Computed values

Q: What does GFN1-xTB (tight binding) give for Al4BAs5 (I-4m2, No. 119)?
A: The elastic stiffness c44 is 15.92 GPa, the Poisson's ratio (Hill) is 0.366, the HV (empirical estimate) is 3.496 GPa, the polycrystalline longitudinal elastic wave velocity vl is 5.149 km s⁻¹, the shear sound speed (polycrystalline) is 2.367 km s⁻¹ and the elastic-constant Debye temperature TD is 293.4 K.

Task: estimate the DFT-PBEsol result for Al3GaN2P2 (P3m1, No. 156) (biaxial ε∥ = -0.75%, (11-20) plane).
Answer: total energy per atom referenced to zero strain 1.266 meV atom⁻¹ and average in-plane stress (tensile positive) -1.674 GPa

Q: What does hybrid DFT (HSE06) give for SnAuPd2 (P4/mmm, No. 123) (remark: doubtful: it relaxed to a cell whose proportions differ from the given one's by over 8%)?
A: The lowest zone-center optical phonon frequency (negative if imaginary) is 52.64 cm^-1.

Task: estimate the hybrid DFT (HSE06) result for WPbBa2O6 (C2/m, No. 12).
Answer: formation energy per atom -2.37 eV/atom

Task: estimate the N12-SX result for YLaRb2O4 (P2/m, No. 10).
Answer: calculated VBM–CBM gap 4.63 eV

Q: What does BEEF-vdW give for PtRaCl6 (R-3m, No. 166)?
A: The formation energy per atom is -1.37 eV/atom.

Q: What does SevenNet-0 (machine-learned potential) give for Mn2MgC (R3m, No. 160)?
A: The elastic stiffness c44 is 50.09 GPa, the Poisson's ratio (Hill) is 0.373, the polycrystalline longitudinal elastic wave velocity vl is 6.854 km s⁻¹, the shear sound speed (polycrystalline) is 3.083 km s⁻¹ and the elastic-constant Debye temperature TD is 453.9 K.

Task: estimate the r2SCAN+D3(BJ) result for ZrAs2O6F2 (P-3m1, No. 164) (keeping the ZrP2O6F2 lattice).
Answer: mean nearest-neighbour distance 1.688 Å and As-site bond length averaged over the 4 nearest neighbours 1.657 Å

Task: estimate the hybrid DFT (HSE06) result for MgPdGa (P21/c).
Answer: formation energy per atom -0.61 eV/atom

Task: estimate the r2SCAN+D3(BJ) result for C6Br6 (P21/c, No. 14) (biaxial ε∥ = -0.75%, (100) plane).
Answer: hole effective mass (harmonic mean over directions) 2.086 m₀, total energy per atom referenced to zero strain 0.196 meV atom⁻¹ and average in-plane stress (tensile positive) -0.172 GPa

Q: What does DFT (r2SCAN) give for Pd4CuIn (F-43m)?
A: The lowest zone-center optical phonon frequency (negative if imaginary) is -73.36 cm^-1.

Q: What does hybrid DFT (HSE06) give for Y2Ge2O7 (yttrium pyrogermanate) (C2/c, No. 15)?
A: The calculated VBM–CBM gap is 5.84 eV.

Task: estimate the SevenNet-0 (machine-learned potential) result for NiSi2 (Fm-3m).
Answer: incompressibility 149 GPa

Q: What does PET-OMat-S (machine-learned potential) give for ZnIrCrTi (F-43m, No. 216) (remark: without LO-TO splitting)?
A: The highest phonon wavenumber at q = 0 (without LO–TO splitting) is 258 cm^-1.

Task: estimate the mBEEF result for Mn2Pd3Fe3 (Pmmm, No. 47) (remark: not the ground state).
Answer: N(E) within ~0.2 eV of EF 0.604 states/eV per atom, degree of spin polarisation around EF -57.63 % and maximum local spin moment 4.035 Bohr magnetons

Q: What does DFT (r2SCAN) give for PbBrCl (lead bromochloride) (Cmmm, No. 65)?
A: The effective mass of electrons is 0.34 m₀.

Task: estimate the hybrid DFT (HSE06) result for WNb5Al2 (P-4m2) (on the lattice of WMo5Al2).
Answer: calculated VBM–CBM gap 0.00 eV

Task: estimate the DFT (r2SCAN) result for Al3NiPt2 (I-42d, No. 122).
Answer: average volume per atom 16.5 Å3/atom

Task: estimate the DFT (LDA) result for Pt2NiAgCo8 (P2/m).
Answer: N(E) within ~0.4 eV of EF 1.202 states/eV per atom, degree of spin polarisation around EF -55.05 % and maximum local spin moment 1.634 Bohr magnetons

Task: estimate the DFT-PBEsol result for FeUSe3 (Cmcm, No. 63) (remark: doubtful).
Answer: total magnetic moment per atom 0.70 μB/atom

Task: estimate the r2SCAN+D3(BJ) result for CS2 (Pnma) (at 0.5 GPa) (remark: without LO-TO splitting).
Answer: highest phonon wavenumber at q = 0 (without LO–TO splitting) 1568 cm^-1
Experimentally, CS2 (Cmce) at ambient pressure has a highest zone-centre phonon of 1530 cm⁻¹ (ATR infrared).

Task: estimate the DFT (r2SCAN) result for Cu2Sc3Mg (P4/mmm, No. 123).
Answer: N(E) within ~0.2 eV of EF 0.626 states/eV per atom

Q: What does hybrid DFT (HSE06) give for GaAgSO (P1, No. 1) (P1 configuration, 55% heteroatomic pairs) (remark: doubtful: a label or description may not fit the structure that was computed)?
A: The calculated VBM–CBM gap is 1.83 eV.

Q: What does DFT-PBEsol give for ordered Sr0.5Ca0.5O (P-3m1, No. 164)?
A: The incompressibility is 99 GPa.